Calculated properties

MoTiK2O6 [No. 123], at a pressure of 20 GPa by PET-OMat-S (machine-learned potential) -> V/N 11 Å³ per atom
Hf2GdSiC [No. 63] by PBE+U -> V/N 20 Å³ per atom
HfZr3O8 [Pmmm] by r²SCAN -> V/N 13 Å³ per atom
Sb2SeTe2 [C2/m] by LDA -> V/N 29 Å³ per atom; vs experiment: Sb2SeTe2 (R-3m): volume = 30.32 Å³/atom (302 K, diffraction)
MgSnS2 [No. 99], at a pressure of 1 GPa by rev-vdW-DF2 -> V/N 24 Å³ per atom
Ni3Co3Fe2 [No. 115], -1.6% (001) biaxial strain by PBE -> V/N 11 Å³ per atom
Al2InSb3 [No. 44] by PET-MAD-S 1.6 (machine-learned potential) -> V/N 31 Å³ per atom
Hf2ZrMoC4 [C2/m] by PBE -> V/N 12 Å³ per atom
AgCaAs [No. 189] by PET-MAD-S 1.6 (machine-learned potential) -> V/N 21 Å³ per atom; vs experiment: volume = 21.32 Å³/atom (diffraction)
CSi2 [No. 164] by PET-OMAD-S (machine-learned potential) -> V/N 13 Å³ per atom
alpha-BeCl2 [No. 72] by LDA -> V/N 20 Å³ per atom; vs experiment: volume = 22.58 Å³/atom (diffraction)
Sn2Mo [No. 180], +1.6% (0001) biaxial strain by PBEsol -> V/N 20 Å³ per atom